DFT-r2SCAN run on MnNi5 (P4/mmm) finished: compression modulus = 197 GPa
G₀W₀@r2SCAN (with r2SCAN's spin-orbit coupling added) run on Ag1 In2 P1 Se2 (I-4m2) finished: calculated min. direct gap (G0W0, incl. SOC) = 0.77 eV, calculated difference between the direct and fundamental band gaps (G0W0+SOC) = 0.00 eV
r2SCAN+U run on Fe1 Nd3 O6 (Cmc2₁) finished: atomic volume = 15 A^3/atom
DFT-HSE06 run on Cu2MgGeTe4 (I-42m) finished: calculated direct band gap = 1.01 eV, density = 5.32 g/cm³, energy relative to competing phases = 5 meV per atom
DFT-r2SCAN run on Sb1 Sc3 Te3 (I4₁32) finished: compression modulus = 46 GPa
r2SCAN+rVV10 run on In4 S1 (I4/m), (110) surface plane (remark: perhaps lowered by a distortion) finished: surface energy per unit area = 0.4 J/m2
DFT-HSE06 run on C2 La2 Se1 (C2/c) finished: ΔEf = -1.1 eV per atom
DFT-r2SCAN run on NbMn2Ni9 (P4/mmm) finished: density = 8.79 g/cm³, energy relative to competing phases = 36 meV per atom, energy of cohesion = 4.76 eV per atom, DOS(EF) = 0.60 per eV per atom
DFT-r2SCAN run on Mn3Al2B2 (P2/m), (10-2) surface finished: electron work function = 3.8 eV
HSE06 with spin-orbit coupling where it matters, at 300 K run on Cd1 P4 Si2 Zn1 (I-4) finished: m*_DOS,h (HSE06) = 0.76 m_0
Meep, on r2SCAN with the gap of HSE06 run on RbInW2O8 (P-3m1) finished: extinction ratio of the wire grid at 365 nm = 0.0 dB, wire-grid transmittance T at λ = 365 nm = 96 %
DFT-r2SCAN run on Ag1 Ca1 Zn1 (Pnma), (100) surface plane finished: surface energy per unit area = 0.9 J/m2
Boltzmann equation in r2SCAN+U run on Ca3Mn2O7 (Cmc21) (remark: without scattering by spins) finished: lattice thermal conductivity anisotropy κ_max/κ_min at 300 K (r2SCAN+U, BTE) = 1.19, minimum over directions of the lattice thermal conductivity κl at 300 K from Boltzmann transport using r2SCAN with a Hubbard U correction = 4.24 W/m-K, isotropically averaged lattice contribution to the thermal conductivity at 300 K (DFT+U, r2SCAN functional) = 4.71 W/m-K
Boltzmann equation in r2SCAN, with Ag's mass set to 63.5 run on Ag1 In1 S5 Zn3 (P1), temperature: 300, mass of: Ag, mass: 63.5 finished: r2SCAN Boltzmann-transport lattice thermal conductivity κ_lat at 300 K, averaged over x, y and z, with the mass of one element artificially changed = 5.98 W/m-K, lattice thermal conductivity along the most conductive direction at 300 K (BTE, r2SCAN, atomic mass of one element changed) = 6.57 W/m-K, smallest principal component of the lattice thermal conductivity tensor at 300 K from the Boltzmann transport equation with r²SCAN and a modified mass for one element = 5.66 W/m-K, lattice thermal conductivity anisotropy κ_max/κ_min at 300 K with one element's mass changed (BTE, r2SCAN) = 1.16, mean phonon thermal conductivity of the isotopically pure crystal at 300 K from the Boltzmann transport equation in r2SCAN, with the mass of one element altered = 6.02 W/m-K, average frequency-normalised phonon broadening at 300 K from Boltzmann transport in r2SCAN with a modified mass for one element = 2.30 %
DFT-r2SCAN run on Ge1 Hf2 Ni1 (P2₁/m) finished: net magnetic moment μ = 0.0 Bohr magnetons per atom
DFT-HSE06 run on gallium(II) telluride (P6₃/mmc) finished: net magnetic moment μ = 0.0 Bohr magnetons per atom
DFT-r2SCAN run on O1 V8 (I4/mmm) finished: net magnetic moment μ = 0.0 Bohr magnetons per atom
r2SCAN+rVV10 run on Ag1 Hg2 In1 Te4 (I-42m), (001) surface plane finished: IP = 5.3 eV
r2SCAN+U run on Cd1 Co1 Mg30 O32 (P4/mmm) finished: compression modulus = 167 GPa
DD-r2SCANH with spin-orbit coupling run on Be1 Cu2 S4 Si1 (I-42m) finished: calculated bandgap = 2.9 eV
DFT-r2SCAN run on Hf1 O12 Si4 Sn1 (C2/c) finished: ΔEf = -2.9 eV per atom
DFT-r2SCAN run on Ag1 Pt1 Rb1 (Pc) finished: density = 8.28 g/cm³, energy of cohesion = 3.19 eV per atom, DOS(EF) = 0.17 per eV per atom
r2SCAN+rVV10, from the Fermi surface run on MgPt2Ge (Cmcm) finished: ⟨ωp⟩ = 5.02 eV
DFT-r2SCAN run on HoScO3 (Pnma) finished: atomic volume = 12 A^3/atom; vs lab value: volume 12.26 Å³/atom (diffraction)
DFT-HSE06 run on Hg2Sn2Sb3P (C2), temperature: 300 finished: fractional four-phonon scattering rate Γ4/Γ_tot of heat-carrying phonons at 300 K from the HSE06 Boltzmann transport equation (BTE) = 22.9 %, phonon mean-free-path at a normalised accumulated thermal conductivity of 0.5 at 300 K (Peierls–Boltzmann equation, HSE06) = 56.8 nm
DFT-r2SCAN run on monoclinic silver(I) carbonate finished: net magnetic moment μ = 0.0 Bohr magnetons per atom
DFT-HSE06 run on Y3ScO6 (Ia-3) finished: atomic volume = 14 A^3/atom
DFT-r2SCAN run on Ba4 O10 Sc3 (I4/mmm) finished: compression modulus = 111 GPa
HSE06 with spin-orbit coupling run on F6 Ge1 K1 Li1 (P312) finished: calculated bandgap = 8.9 eV
DD-r2SCANH with spin-orbit coupling run on Ba1 O3 Zn2 (Immm) finished: calculated bandgap = 4.0 eV
DFT-r2SCAN run on In1 Ir1 (Pm-3m), (210) surface plane finished: electron work function = 4.5 eV
DFT-r2SCAN run on Pd2 Si3 Y3 (Cmcm), (010) surface plane finished: electron work function = 3.3 eV